DFT results

| formula | symmetry | case | functional | remark | volume per atom [Å³ per atom] | expt. |
|---|---|---|---|---|---|---|
| LaYRu2Ge2Si4 | Amm2 | - | PET-OMat-S (machine-learned potential) | - | 18.4 | - |
| cubic rubidium hexabromostannate(IV) | - | - | r2SCAN | - | 34.5 | - |
| ReRh2 | Cmcm | +1% biaxial strain in the (010) plane | BEEF-vdW | - | 14.5 | - |
| Be3Hg2SSe4 | R3m | - | HSE06 | - | 20.9 | - |
| Ag2HgGeSe2Te2 | Fmm2 | +1.5% uniaxial strain along [100] | LDA | - | 28.0 | - |
| Si3Ge7 | R3m | -1% biaxial strain in the (0001) plane | PBEsol | - | 21.5 | - |
| Al4BP5 | I-4m2 | - | PBEsol | - | 18.5 | - |
| Cs2LiYI6 | Fm-3m | - | LDA | - | 38.5 | - |
| rutile-type zirconium(IV) oxide | - | at 8 GPa | SCAN | - | 12.4 | ZrO2 (P21/c) at ambient pressure: volume 11.74 Å³/atom (diffraction) |
| Mg2HgZn2Te5 | I-4m2 | at 1.5 GPa | r2SCAN | - | 30.9 | - |
| beta-gallium sesquioxide | - | at 15 GPa | GFN1-xTB (tight binding) | - | 10.1 | Ga2O3 (C2/m) at ambient pressure: volume 10.44 Å³/atom (273 K, diffraction) |
| yttrium oxyselenide | P-3m1 | - | PET-MAD-S 1.6 (machine-learned potential) | - | 17.3 | - |
| SrPtGa | P-6m2 | - | r2SCAN+SOC | - | 24.3 | - |
| Cs2BeO2 | I4/mmm | - | SCAN | - | 24.3 | - |
| PbB2ZrS3O3 | P1 | - | r2SCAN | - | 17.3 | - |
| Zr4PdAg3 | P4/mmm | - | PBEsol | - | 18.6 | - |
| Mg3ZnY2Si4 | Fmmm | - | HSE12 | - | 19.4 | - |
| Mo2PtRh | Cmmm | - | SCAN | - | 14.6 | - |
| PdNi2Ga | P4/mmm | - | HSE03 | doubtful: it relaxed to a cell whose proportions differ from the given one's by over 8% | 12.9 | - |
| NaLuO2 | P63/mmc | at 4 GPa | SCAN | - | 12.6 | - |
| MoPd4 | I4/m | - | MEAM (force field) | - | 14.8 | - |
| La4O | Pm-3m | - | OFR2 | - | 27.1 | - |
| CsCl-type PdAl | - | -1.2% biaxial strain in the (001) plane | EAM (force field) | - | 16.3 | - |
| Ag2HgGeSe3Te | Cm | - | r2SCAN+SOC | - | 27.8 | - |